We ran r2SCAN on LiSbF6 (space group Fm-3m) and found that its mean atomic volume is 15 Å³/atom.
When Cs2KYCl6 (space group Fm-3m) is calculated with r2SCAN+rVV10, the magnetic moment per atom is 0.0 Bohr magnetons per atom.
When rock-salt SnAs is calculated with PBEsol, quasi-harmonic to first order, the linear thermal expansivity α averaged from 300 K to 1000 K using the PBEsol functional is 17.2 ×10⁻⁶ K⁻¹, the direction-averaged linear CTE at 300 K from PBEsol is 16.8 ×10⁻⁶ K⁻¹, the Grüneisen γ (PBEsol, 300 K) is 2.06 and the PBEsol temperature derivative of pressure at constant volume at 300 K is 3.60 MPa/K.
When Ca3GeN (space group No. 221) is calculated with r2SCAN (remark: the magnetic order is undecided), the magnetic moment per atom is 0.1 Bohr magnetons per atom.
When SrPtIn3 (space group No. 107) is calculated with r2SCAN, the ΔE_f is -0.7 eV per atom.
We ran r2SCAN on Cs3BiF6 (space group Fm-3m) and found that its magnetic moment per atom is 0.0 Bohr magnetons per atom.
We ran r2SCAN+rVV10 on K2NiF6 (space group Fm-3m) and found that its ρ is 3.33 g cm⁻³ and its cohesion energy is 3.87 eV per atom.
We ran r2SCAN+rVV10 on Tl2HgGeSe4 (space group I-42m) and found that its magnetic moment per atom is 0.0 Bohr magnetons per atom.
We ran HSE06 on K4BeP2 (space group No. 166) and found that its calculated direct gap E_g^dir is 1.93 eV.
When LiTaF6 (space group No. 225) is calculated with PBEsol, the ρ is 4.12 g cm⁻³.
We ran r2SCAN+rVV10, averaged at 300 K on NaSbS2 (space group No. 166) and found that its average effective mass of holes is 1.00 m_e.
Experiment gives AcH2 (Fm-3m) a density of 8.35 g/cm³ (CaF2 type, hydrogen content uncertain, AcH2+x, X-ray diffraction). We ran r2SCAN on AcH2 (space group No. 225) and found that its ρ is 7.34 g cm⁻³, its ΔE vs. competing phases is -12 meV/atom, its cohesion energy is 3.42 eV per atom and its N(E_F) is 0.29 per eV per atom.
When ZnSe (F-43m) is measured, the band gap is 2.6 eV (0 K). When zinc-blende ZnSe (space group F-43m) (start: r²SCAN) is calculated with GW (G0W0@r2SCAN), the calculated band gap is 2.8 eV.
We ran HSE06 on K2TiO3 (space group No. 63) and found that its static ε_r is 15.
We ran r2SCAN on Sr2ScSbO6 (space group No. 225) and found that its mean atomic volume is 13 Å³/atom.
We ran HSE06+D3 on half-Heusler LiCdSb and found that its ΔE_f is -0.4 eV per atom.
When YCuZnP2 (space group No. 156) is calculated with r2SCAN, the magnetic moment per atom is 0.0 Bohr magnetons per atom.
When NaZnSb (space group P4/nmm) is calculated with r2SCAN, the calculated band gap is 0.0 eV.
As measured, Cr3Ge (Pm-3n) has a density of 7.68 g/cm³ (cubic). When Cr3Ge (space group Pm-3n) is calculated with PBEsol, the ρ is 8.18 g cm⁻³ and the N(E_F) is 0.75 per eV per atom.
When HgBeTe2 (space group No. 122) is calculated with r2SCAN, the high-frequency dielectric constant ε_∞ is 9.52, the min ω_opt(Γ) is 33 cm-1, the highest zone-centre phonon wavenumber with the longitudinal-optical (LO) correction is 446 cm-1 and the polar coupling factor 1/ε(∞) − 1/ε(0) is 0.0390.
When chalcopyrite BeSnAs2 is calculated with HSE06, the ΔE_f is -0.2 eV per atom.
We ran HSE06 on α-CsPbBr3 and found that its calculated band gap is 2.1 eV.
When CeNiAl2 (space group No. 63) (U: 5, valence: 3) is calculated with r2SCAN+U, with Ce³⁺ and U = 5 eV, the position of the highest occupied 4f level (r2SCAN+U) is -2.8 eV and the bottom of the unoccupied 4f states (r2SCAN+U) is 2.9 eV.
We ran HSE06 on MgHg3Te4 (space group No. 215) and found that its calculated band gap is 0.8 eV.
We ran r2SCAN+rVV10, averaged at 300 K on KSbSe2 (space group C2/c) and found that its average effective mass of holes is 1.00 m_e.
When Tl3AlF6 (space group Fm-3m) is calculated with r2SCAN, the mean atomic volume is 17 Å³/atom.
When CaWO4 (space group I41/a) is calculated with r2SCAN, the magnetic moment per atom is 0.0 Bohr magnetons per atom.
When KSbS2 (space group R-3m) is calculated with r2SCAN+rVV10, the hole effective mass in the heaviest direction is 17.21 m_e, the separation ΔE between the top valence band and the next lower band at the hole band edge is 1.56 eV, the minimum energy separation to the next conduction band for states near the CBM is 1.20 eV, the minimum energy spacing between the highest and second-highest valence bands near the band edge is 1.21 eV and the maximum electron or hole effective mass over all directions is 17.21 m_e.
Measurements on KZnAs (P63/mmc) find a volume of 26.43 Å³/atom (diffraction). When KZnAs (space group No. 194) is calculated with r2SCAN+rVV10, the mean atomic volume is 26 Å³/atom.
We ran strained cells' stresses (r2SCAN) on wurtzite-stannite Cu2MgSiS4 and found that its longitudinal modulus used as AMSET input is 122 GPa.
When cubic K2LiAlF6 is calculated with HSE06, the calculated band gap is 10.2 eV.
When Ba2BiScO6 (space group Fm-3m) is calculated with r2SCAN, the mean atomic volume is 15 Å³/atom.